Q: What does r2SCAN give for CaPdSi$_2$Zn [I$\bar{4}$m2, No. 119]?
A: The ρ(300 K) is 11.0 uOhm cm.

Q: What does PBEsol + SOC give for SrCu2Sn2 [C2/m]?
A: The ρ(300 K) is 18.0 uOhm cm.

Task: estimate the r2SCAN result for PdPt$_2$Sc$_4$Zn [R$\bar{3}$m, No. 166].
Answer: ρ(300 K) 27.0 uOhm cm

Q: What does r2SCAN give for Ga$_2$RuSc$_4$Zn [R$\bar{3}$m, No. 166]?
A: The ρ(300 K) is 38.0 uOhm cm.

Q: What does r2SCAN give for Al$_2$Sn$_2$Sr$_3$ [Immm, No. 71]?
A: The ρ(300 K) is 78.0 uOhm cm.

Q: What does r2SCAN give for Nb7Ru [I4/mmm]?
A: The ρ(300 K) is 12.0 uOhm cm.

Q: What does r2SCAN give for InPd$_2$Sr$_2$ [C2/c, No. 15]?
A: The ρ(300 K) is 27.0 uOhm cm.

Task: estimate the PBEsol result for As$_3$Ti$_5$ [Pnma, No. 62].
Answer: ρ(300 K) 290.0 uOhm cm

Task: estimate the r2SCAN result for Ti2Ge3Si [C2221].
Answer: ρ(300 K) 14.0 uOhm cm

Q: What does r2SCAN give for Lu4PdGa12 [Im-3m]?
A: The ρ(300 K) is 26.0 uOhm cm.

Task: estimate the PBEsol result for AlFe$_2$ [P$\bar{3}$m1, No. 164].
Answer: ρ(300 K) 8.0 uOhm cm

Measurements on Cu (Fm-3m) find a resistivity of 1.75 μΩ cm (not hard-drawn).
Q: What does r2SCAN give for 4H-copper?
A: The ρ(300 K) is 2.0 uOhm cm.

Task: estimate the PBEsol + SOC result for scandium monotelluride [P6$_3$/mmc, No. 194].
Answer: ρ(300 K) 69.0 uOhm cm

Q: What does r2SCAN give for AlNi$_4$Zr$_5$ [P4/m, No. 83]?
A: The ρ(300 K) is 77.0 uOhm cm.

In the lab, UAs (NaCl type, Fm-3m) shows a resistivity of 238 μΩ cm (298 K).
Q: What does PBEsol give for UAs [R-3m]?
A: The ρ(300 K) is 22.0 uOhm cm.

Task: estimate the PBEsol + SOC result for YCuSb2 [P4/nmm].
Answer: ρ(300 K) 18.0 uOhm cm

Task: estimate the PBEsol + SOC result for B$_2$Ir$_2$Zn [I4/mmm, No. 139].
Answer: ρ(300 K) 15.0 uOhm cm

Q: What does r2SCAN give for AgInY$_2$ [Fm$\bar{3}$m, No. 225]?
A: The ρ(300 K) is 57.0 uOhm cm.

Task: estimate the PBEsol + SOC result for Al$_4$IrLa$_2$Pt$_3$ [P$\bar{4}$m2, No. 115].
Answer: ρ(300 K) 53.0 uOhm cm

Task: estimate the r2SCAN result for La4RuRh2 [C2/m].
Answer: ρ(300 K) 71.0 uOhm cm

Task: estimate the PBEsol result for Co7Pt [Fm-3m].
Answer: ρ(300 K) 4.0 uOhm cm

Q: What does r2SCAN give for Ge$_4$Ni$_4$Pr$_3$ [Immm, No. 71]?
A: The ρ(300 K) is 53.0 uOhm cm.

When RuB2 (Pmmn) is measured, the resistivity is 22.5 μΩ cm (orthorhombic layered, puckered boron honeycomb, 315 K, electrical transport).
Task: estimate the r2SCAN result for orthorhombic ruthenium diboride.
Answer: ρ(300 K) 28.0 uOhm cm

Task: estimate the r2SCAN result for Rh$_2$Sn$_2$Sr [P4/nmm, No. 129].
Answer: ρ(300 K) 36.0 uOhm cm